DFT results

Compound & Space group & System & Theory & Calculated E$_g$ [eV] & measured \\
\hline
CoCu3Al5 & I-4m2 & (100) surface, 6.0 Å film & r²SCAN & 0.0 & - \\
TiAgAl2 & I-4m2 & (100) surface, 3.9 Å film & HSE06 & 0.0 & - \\
Bi1 O4 Y1 & C2/c, monoclinic & (010) surface plane, d$_{slab}$ = 11.0 Å & HSE06 & 2.7 & - \\
Co6 Ru1 & R$\bar{3}$, rhombohedral & - & r²SCAN & 0.0 & - \\
Ca1 Co1 Ru1 Si2 & I$\bar{4}$m2, tetragonal & (100) surface plane, d$_{slab}$ = 10.0 Å & r²SCAN & 0.0 & - \\
Rb2AgPS4 & P-1 & - & HSE06 & 3.4 & band gap 2.6 eV (298 K, diffuse reflectance) \\
Ho1 Ru2 Si2 & I4/mmm, tetragonal & (100) surface plane, d$_{slab}$ = 4.1 Å & PBEsol+SOC & 0.0 & - \\
ordered Hf$_{0.5}$Zr$_{0.5}$SSe & P2$_1$/m, monoclinic & free-standing 2D crystal, 4-layer slab & rVV10 & 0.7 & - \\
Hf1 Mg2 Zn3 & - & thin (101)-oriented layer, around 12 Å thick, {310} surface in the parent cubic setting, substitutional In on the outermost Mg sites & HSE12+SOC & 0.0 & - \\
Nb1 S8 Zr3 & R$\bar{3}$m, rhombohedral & free-standing 2D crystal, thickness 1 layer & v2-sregTM & 0.0 & - \\
Mg1 Sc4 Y1 & P4/mmm, tetragonal & (110) surface plane, d$_{slab}$ = 9.4 Å & r2SCAN+D3(BJ)+SOC & 0.0 & - \\
Ga4 S2 Se3 & C2/m, monoclinic & - & MS0 & 0.0 & - \\